Calculated properties

Q: What does PBEsol give for orthorhombic Zr$_{2}$TiN$_{3}$ (001) (Immm) (film thickness 4.7 Å)?
A: The average nearest-neighbor distance is 2.144 Å, the extent of the slab's atomic coordinates along the surface normal is 2.928 Å and the shortest interatomic contact is 2.140 Å.

Q: What does PBEsol give for a (110) film of Li2AgPb (about 9 Å thick, with Na for the outermost Pb)?
A: The average nearest-neighbor distance is 2.742 Å, the distance between the outermost atomic planes is 9.434 Å and the substituent–host NN distance in the slab is 3.043 Å.

Q: What does PBEsol give for O at the N position (next to 2 In and 4 Sc) in tetragonal ordered Sc$_{0.5}$In$_{0.5}$N (P4/mmm) (1 of 16 replaced)?
A: The calculated widest gap in the density of states around E$_{F}$ is 0.388 eV and the calculated highest occupied to lowest unoccupied eigenvalue gap is 0.000 eV.

Q: What does PET-MAD-S 1.6+D3(BJ) (machine-learned potential) give for rhombohedral ordered ZnSe$_{0.4}$Te$_{0.6}$ (R3m)?
A: The lowest optical-branch frequency at the BZ center (negative for an imaginary mode) is 33.74 1/cm.

Q: What does HSE06@PBE give for trigonal MgBe$_{3}$O$_{4}$ (11$\bar{2}$0) (P3m1) (film thickness 5.7 Å)?
A: The calculated E$_{gap}$ is 5.75 eV.

Q: What does PBE+D3(BJ) give for orthorhombic Nb$_{2}$SnWS$_{4}$Se$_{4}$ (Pmm2)?
A: The mass per unit volume is 6.295 g/cm3, the average nearest-neighbor distance is 2.522 Å, the a is 3.407 Å, the b is 12.14 Å, the unit-cell edge length c is 5.948 Å and the avg. distance from W to its 6 NNs is 2.555 Å.

Q: What does HSEsol give for the (100) surface of Mg2CdHg2S5 (I-4m2) (8.2 Å film) (remark: doubtful: the cells may differ in a second way, such as a distortion that only some of them made, so their differences needn't come from the stated change)?
A: The calculated minimum vertical band gap is 2.398 eV.

Task: estimate the PBE result for trigonal Te.
Answer: V/N 34.8 Å3/atom
Measurements on it find a volume of 33.94 Å³/atom (diffraction).